Computed values

Mn2Co in I4/mmm by r2SCAN => mass density 7.45 g/cc, cohesive energy E_c 3.96 eV atom⁻¹, electronic density of states at the Fermi level N(E_F) 0.151 per eV per atom
Sb2AsSe2 in C2/m by r2SCAN+rVV10 => formation energy -0.20 eV atom⁻¹
monoclinic lithium manganese dioxide by HSE06 => formation energy -2.04 eV atom⁻¹ [expt.: LiMnO2 (Pmmn): formation enthalpy = -839.4 kJ/mol (powder, 300 K)]
Ti3GeN2 in P63/mmc by PBEsol+DMFT at 600 K with a fixed double counting, paramagnetic => PM-state E_gap (DMFT) 0.0 eV, DMFT mass enhancement 1/Z 1.17, electronic specific heat coefficient γ per formula unit from dynamical mean-field theory 7.0 mJ/(mol K²), maximum DMFT instantaneous local moment √⟨m_z²⟩ 1.56 Bohr magnetons, largest long-time local moment (z component, paramagnetic DMFT) 0.09 Bohr magnetons
Pb2SeS in R-3m, (10-14) surface plane by r2SCAN+rVV10 => ionization potential (IP) 4.52 eV
La12Co6Ag in Im-3 by r2SCAN => formation energy -0.02 eV atom⁻¹
MgMnF5 in P-1 by r2SCAN+U => mass density 3.33 g/cc, formation energy with respect to competing phases 34 meV per atom
Sc3GeSe2 in Immm, (001) surface plane by r2SCAN => specific surface energy 0.87 J/m^2
orthorhombic holmium orthochromite by r2SCAN, by a search for non-collinear orders (remark: 4f moments left out) => total magnetization from a noncollinear calculation 0.00 μB per formula unit
rosiaite-type calcium metaantimonate by diffusion Monte Carlo on cohesion (with LDA's fixed nodes) => diffusion Monte Carlo cohesive energy 4.85 eV atom⁻¹
MgMnTi2O6 in R3, u: 10.0, double counting: following, bands: pbesol, kelvin: 600 by PBEsol+DMFT at 600 K with U = 10 eV => magnetic-ion share of the DMFT DOS at the gap edge where that share is smaller (0 if gapless or if a wide band sets the gap) 1 %
In2Se2S in R3m by r2SCAN => mass density 5.11 g/cc, formation energy with respect to competing phases 4 meV per atom, cohesive energy E_c 3.27 eV atom⁻¹
Ag3Ni3TeO8 in C2/m by r2SCAN => formation energy -0.82 eV atom⁻¹
LiNiSnO4 in Imma by r2SCAN+U => net magnetization 0.14 Bohr magnetons per atom
NdPtIn in P-62m by r2SCAN => mass density 10.91 g/cc, formation energy with respect to competing phases -69 meV per atom, electronic density of states at the Fermi level N(E_F) 0.82 per eV per atom
Fe13Ti7O30 in P1 by r2SCAN => mass density 5.01 g/cc, formation energy with respect to competing phases 35 meV per atom, cohesive energy E_c 5.85 eV atom⁻¹
Fe3Ni12Ge in P4/mmm by r2SCAN => average volume per atom 10.9 Å³/atom
monoclinic CuMnO2 by spin-polarised G0W0@r2SCAN => G0W0 quasiparticle energy of the lowest unoccupied d level measured from E_C (r2SCAN start) 0.00 eV
Mg2ZnS3 in Cmc21 by r2SCAN+rVV10 => formation energy -1.42 eV atom⁻¹
LiTl2InF6 in Fm-3m by r2SCAN => average volume per atom 14.8 Å³/atom
Cu2FeO4 in Imma by r2SCAN+U => mass density 5.72 g/cc, formation energy with respect to competing phases 110 meV per atom
ErCr4Al8 in I4/mmm by r2SCAN => formation energy -0.30 eV atom⁻¹
Bi3ScO6 in Ia-3 by r2SCAN => net magnetization 0.00 Bohr magnetons per atom
LiNbO3-type gallium iron oxide in R3c by r2SCAN => K_0 223 GPa [expt.: bulk modulus = 223 GPa (powder, synchrotron X-ray diffraction in a diamond anvil cell)]